{"formula": "CuGaSeS", "sg": "I2₁2₁2₁", "xc": "r2SCAN+rVV10", "formation energy from the elements [eV/atom]": -0.63}
{"formula": "ErNiGe", "sg": "Pnma", "xc": "DFT (r2SCAN)", "formation energy from the elements [eV/atom]": -0.86}
{"formula": "CoPSe", "sg": "Pbca", "xc": "DFT (PBEsol)", "formation energy from the elements [eV/atom]": -0.58}
{"formula": "TbDy₃Al₈", "sg": "R3m", "xc": "DFT (r2SCAN)", "formation energy from the elements [eV/atom]": -0.59}
{"formula": "ilmenite cadmium titanate", "sg": "R3̄", "xc": "optB86b-vdW", "formation energy from the elements [eV/atom]": -2.45, "measured": "formation enthalpy -1186.6 kJ/mol (hexagonal, 298 K)"}
{"formula": "LaPtInH2", "sg": "P63/mmc", "xc": "DFT (r2SCAN)", "formation energy from the elements [eV/atom]": -0.77}
{"formula": "Sc6CoNi2", "sg": "Immm", "xc": "DFT (r2SCAN)", "formation energy from the elements [eV/atom]": -0.26}
{"formula": "Na₄NpO₅", "sg": "I4/m", "xc": "r2SCAN+U", "formation energy from the elements [eV/atom]": -2.42, "measured": "formation enthalpy -2300 kJ/mol (298.15 K, solution calorimetry)"}
{"formula": "HfBi₂", "sg": "P3̄m1", "xc": "r2SCAN+D4", "formation energy from the elements [eV/atom]": -0.08}
{"formula": "Sr₂SmBiO₆", "sg": "P2₁/c", "xc": "hybrid DFT (HSE06)", "formation energy from the elements [eV/atom]": -2.42}
{"formula": "Sc₆Hf₃₀N₂₄F", "sg": "P1", "case": "spin polarization neglected", "xc": "DFT (r2SCAN)", "formation energy from the elements [eV/atom]": -1.62}
{"formula": "CrMn₆SnN₂", "sg": "P4/mmm", "xc": "DFT (r2SCAN)", "formation energy from the elements [eV/atom]": -0.31}
{"formula": "CdZn₄S₅", "sg": "I4̄", "xc": "HSE06+D3", "formation energy from the elements [eV/atom]": -0.91}
{"formula": "La2Pd4Cu3", "sg": "C2/m", "xc": "DFT (r2SCAN)", "formation energy from the elements [eV/atom]": -0.53}
{"formula": "Ba2CoF6", "sg": "I4/mmm", "xc": "r2SCAN+U", "formation energy from the elements [eV/atom]": -3.59}
{"formula": "cobaltkieserite (CoSO₄·H₂O)", "xc": "r2SCAN+U", "formation energy from the elements [eV/atom]": -1.43, "measured": "formation enthalpy -1199 kJ/mol for CoH2SO5 (298.15 K, compiled experimental value)"}
{"formula": "NiFeV₄O₁₂", "sg": "P1̄", "xc": "DFT (r2SCAN)", "formation energy from the elements [eV/atom]": -2.26}
{"formula": "Tl2CdSnTe4", "sg": "I-42m", "xc": "r2SCAN+rVV10", "formation energy from the elements [eV/atom]": -0.39}
{"formula": "BiRuO₄", "sg": "P1̄", "xc": "DFT (r2SCAN)", "formation energy from the elements [eV/atom]": -1.20}
{"formula": "CeCoGa", "sg": "C2/m", "xc": "DFT (r2SCAN)", "formation energy from the elements [eV/atom]": -0.52}
{"formula": "Ag₃MgF₆", "sg": "P2₁/c", "xc": "DFT (r2SCAN)", "formation energy from the elements [eV/atom]": -1.99}
{"formula": "Rb2NaInCl6", "sg": "Fm-3m", "xc": "r2SCAN+rVV10", "formation energy from the elements [eV/atom]": -1.99}
{"formula": "Ag₁₆Al₉B₇S₃₂", "sg": "I4̄", "case": "spin polarization neglected", "xc": "B3LYP", "formation energy from the elements [eV/atom]": -0.71}
{"formula": "Ag₁₈In₉Al₈BO₃₆", "sg": "P3̄m1", "xc": "r2SCANh", "formation energy from the elements [eV/atom]": -1.52}
{"formula": "Ca₂Rh₂Zn", "sg": "Immm", "xc": "DFT (r2SCAN)", "formation energy from the elements [eV/atom]": -0.49}
{"formula": "U₂NiC₂", "sg": "I4/mmm", "xc": "DFT (r2SCAN)", "formation energy from the elements [eV/atom]": -0.28}
{"formula": "Ba₂O", "sg": "R3̄m", "xc": "r2SCAN+rVV10", "formation energy from the elements [eV/atom]": -1.75}
{"formula": "Zn₂Sn₃O₈", "sg": "P4₃32", "xc": "hybrid DFT (HSE06)", "formation energy from the elements [eV/atom]": -1.61}
{"formula": "Ba₂CuO₂I", "sg": "P2₁/m", "xc": "DFT (r2SCAN)", "formation energy from the elements [eV/atom]": -2.15}
{"formula": "Ti3ON", "sg": "C2/m", "xc": "DFT (r2SCAN)", "formation energy from the elements [eV/atom]": -1.93}
{"formula": "Sc₂MoO₆", "sg": "P321", "xc": "r2SCAN+U", "formation energy from the elements [eV/atom]": -3.05}
{"formula": "ZrTaTe₄", "sg": "P3̄m1", "xc": "r2SCAN+rVV10", "formation energy from the elements [eV/atom]": -0.69}